At the hybrid DFT (HSE06) level, Mg3In2SnO8 (space group Cm) shows a calculated widest DOS gap near the Fermi level EF of 3.020 eV and a calculated energy separation between the highest filled and lowest empty states of 3.020 eV.
At the hybrid DFT (HSE06) level, a Na-for-K substitution (site 2 of 2) in K2SrSnCl6 (space group #146) (1 in 6) shows a calculated widest DOS gap near the Fermi level EF of 4.704 eV and a calculated energy separation between the highest filled and lowest empty states of 4.704 eV.
According to hybrid DFT (HSE06), a P-for-Te substitution (site 1 of 2) in Cd5Se3Te2 (space group #8) (1 in 6) (remark: doubtful: the run may have ended in a false, metastable or unconverged electronic or spin state) has a calculated widest DOS gap near the Fermi level EF of 0.812 eV, a net spin magnetization integrated over the cell of 0.000 μB and a maximum local spin moment of 0.063 μB. When CdSe0.6Te0.4 (hexagonal, P63mc) is measured, the band gap is 1.55 eV (film, optical absorption).
At the DFT (LDA) level, P substituting for N (next to 1 Ge and 2 Si) in GeSiN2O (space group Pmm2) (1 in 16) shows a calculated widest DOS gap near the Fermi level EF of 3.182 eV and a calculated energy separation between the highest filled and lowest empty states of 3.182 eV.
According to evGW0@r2SCAN, a neutral As-on-Sb antisite defect (next to 4 In) in In5Al2As4Sb3 (space group #8) (28-atom cell) has a calculated widest DOS gap near the Fermi level EF of 0.420 eV and a calculated energy separation between the highest filled and lowest empty states of 0.420 eV.
According to AM05, a Zr-for-Nb substitution (site 4 of 4) in MgNb4O10 (space group #1) (1 in 8) has a calculated widest DOS gap near the Fermi level EF of 2.115 eV and a calculated energy separation between the highest filled and lowest empty states of 0.000 eV.
According to hybrid DFT (HSE06), Br substituting for S in AuGaS2 (space group R-3m) (12.5% Br) has a calculated widest DOS gap near the Fermi level EF of 0.778 eV and a calculated energy separation between the highest filled and lowest empty states of 0.000 eV.
At the hybrid DFT (HSE06) level, a Mo-for-Ta substitution in half-Heusler TaCoSn (1 in 8) shows a calculated widest DOS gap near the Fermi level EF of 1.375 eV and a calculated energy separation between the highest filled and lowest empty states of 0.000 eV.
According to r2SCAN+D3(BJ), InGaSeTe (space group #156) has a calculated widest DOS gap near the Fermi level EF of 0.312 eV and a calculated energy separation between the highest filled and lowest empty states of 0.312 eV.
According to RS-DDH, a Se-for-O substitution (site 2 of 5) in K2MgH4Cr2O10 (space group #2) (1 in 20) has a calculated widest DOS gap near the Fermi level EF of 4.403 eV and a calculated energy separation between the highest filled and lowest empty states of 4.403 eV.
According to CAM-B3LYP, Cu substituting for Mg (site 2 of 3) in Mg5Zn3O8 (space group R-3m) (6.67% Cu) (remark: doubtful: the cell's symmetry or starting geometry may have kept it from a lower structure) has a calculated widest DOS gap near the Fermi level EF of 6.639 eV and a calculated energy separation between the highest filled and lowest empty states of 6.639 eV.
According to revPBE0, a neutral vacancy on the F sublattice in AcGaF6 (space group #166) (24-atom cell) has a calculated widest DOS gap near the Fermi level EF of 4.601 eV, a calculated energy separation between the highest filled and lowest empty states of 2.910 eV, a net spin magnetization integrated over the cell of 1 μB and a maximum local spin moment of 0.179 μB.
At the TM level, a neutral Te-on-S antisite defect in Cd4SSe2Te (space group #38) (32-atom cell) shows a calculated widest DOS gap near the Fermi level EF of 0.520 eV and a calculated energy separation between the highest filled and lowest empty states of 0.520 eV.
At the hybrid DFT (HSE06) level, chalcopyrite magnesium germanium diphosphide shows a calculated widest DOS gap near the Fermi level EF of 2.098 eV and a calculated energy separation between the highest filled and lowest empty states of 2.098 eV. In experiments on MgGeP2 (sphalerite, F-43m), the band gap is 2.0 eV.
According to DFT-PBEsol, a Fe-for-Mo substitution in La2MoO6 (space group #142) (1 in 4) has a calculated widest DOS gap near the Fermi level EF of 0.853 eV and a calculated energy separation between the highest filled and lowest empty states of 0.853 eV. Experiment gives La2MoO6 (I41/acd) an optical gap of 3.65 eV (at an unstated temperature, by reflection spectroscopy, on a powder).
At the DD-r2SCANH level, Sc2GaAl3N6 (space group #156) shows a calculated widest DOS gap near the Fermi level EF of 2.538 eV and a calculated energy separation between the highest filled and lowest empty states of 2.538 eV.
At the r2SCAN+rVV10 level, a Pb-for-In substitution (site 2 of 2) in In2Al5As5Sb2 (space group #8) (1 in 6) (remark: doubtful) shows a calculated widest DOS gap near the Fermi level EF of 0.300 eV.
According to DFT (LDA), FeSi-type ruthenium monosilicide has a calculated widest DOS gap near the Fermi level EF of 0.202 eV and a calculated energy separation between the highest filled and lowest empty states of 0.202 eV. As measured, RuSi (P213) has a band gap of 0.31 eV (activated resistivity).
At the r2SCAN50 level, F substituting for O (3-fold site) in GdNbO4 (space group C2/c) (1 in 16) (remark: doubtful) shows a calculated widest DOS gap near the Fermi level EF of 4.478 eV. Experiment gives undoped GdNbO4 (monoclinic fergusonite, C2/c) a band gap of 4.93 eV (powder, UV-vis diffuse reflectance).
According to hybrid DFT (HSE06), Al6P3As2Sb (space group Pm) has a calculated widest DOS gap near the Fermi level EF of 1.234 eV and a calculated energy separation between the highest filled and lowest empty states of 1.234 eV.
At the hybrid DFT (HSE06) level, a neutral vacancy on the S sublattice (site 2 of 4) in cadmium(II) sulfide (space group #160) (32-atom cell) shows a calculated widest DOS gap near the Fermi level EF of 2.021 eV and a calculated energy separation between the highest filled and lowest empty states of 2.021 eV. In experiments on undoped CdS (phase not stated), the band gap is 2.3 eV (Pt-loaded photocatalyst).
According to hybrid DFT (HSE06), an Au-for-Mg substitution in MgCdS2 (space group #115) (1 in 8) has a calculated widest DOS gap near the Fermi level EF of 1.390 eV, a calculated energy separation between the highest filled and lowest empty states of 0.900 eV, a net spin magnetization integrated over the cell of 1 μB and a maximum local spin moment of 0.333 μB.
At the r2SCAN+D3(BJ)-ATM level, neutral interstitial H in Fr2ZnTe2 (space group #15) (30-atom cell) (remark: doubtful) shows a calculated widest DOS gap near the Fermi level EF of 1.178 eV.
At the DD-RSH-CAM level, a Zr-for-vanadium substitution in NaCaVO4 (space group #63) (1 in 4) (remark: doubtful: the run may have ended in a false, metastable or unconverged electronic or spin state) shows a calculated widest DOS gap near the Fermi level EF of 4.093 eV, a calculated energy separation between the highest filled and lowest empty states of 0.000 eV and a maximum local spin moment of 0.464 μB.
At the PBE0-1/3 level, a neutral Ge-on-Si antisite (site 3 of 9) in SnGe2Si13 (space group Cm) (32-atom cell) shows a calculated widest DOS gap near the Fermi level EF of 1.827 eV and a calculated energy separation between the highest filled and lowest empty states of 1.827 eV.
At the HISS level, Bi substituting for S in CuAu-ordered CuInS2 (space group P-4m2) (1 in 16) shows a calculated widest DOS gap near the Fermi level EF of 0.968 eV, a calculated energy separation between the highest filled and lowest empty states of 0.968 eV, a net spin magnetization integrated over the cell of 1 μB and a maximum local spin moment of 0.256 μB. In experiments on undoped CuInS2 (chalcopyrite), the band gap is 1.5 eV (direct, rounded value).
According to TASK, Rb3KS2 (space group #115) has a calculated widest DOS gap near the Fermi level EF of 4.649 eV and a calculated energy separation between the highest filled and lowest empty states of 4.649 eV.
According to B1WC, a neutral P-on-In antisite defect (site 2 of 2) in In2Al2PAs3 (space group #156) (32-atom cell) has a calculated widest DOS gap near the Fermi level EF of 0.548 eV and a calculated energy separation between the highest filled and lowest empty states of 0.548 eV.
According to hybrid DFT (HSE06), a neutral vacancy on the Mn sublattice in cotunnite-type manganous fluoride (space group #62) (24-atom cell) (remark: not the ground state; doubtful) has a calculated widest DOS gap near the Fermi level EF of 1.754 eV. In the lab, undoped MnF2 (rutile, P42/mnm) shows a band gap of 9.0 eV.
According to SG4, Hf3TiS7Se (space group #8) has a calculated widest DOS gap near the Fermi level EF of 0.414 eV and a calculated energy separation between the highest filled and lowest empty states of 0.414 eV.
According to optB88-vdW, a Bi-for-Mg substitution in magnesium aluminium oxide spinel (1 in 8) has a calculated widest DOS gap near the Fermi level EF of 3.809 eV and a calculated energy separation between the highest filled and lowest empty states of 0.000 eV.
At the HISS level, a Br-for-O substitution (6-fold site) in tetragonal strontium titanium oxide (1 in 24) shows a calculated widest DOS gap near the Fermi level EF of 3.768 eV and a calculated energy separation between the highest filled and lowest empty states of 0.000 eV. Experimentally, undoped SrTiO3 (perovskite, I4/mcm) has a band gap of 3.26 eV (single crystal, 3 K, optical absorption).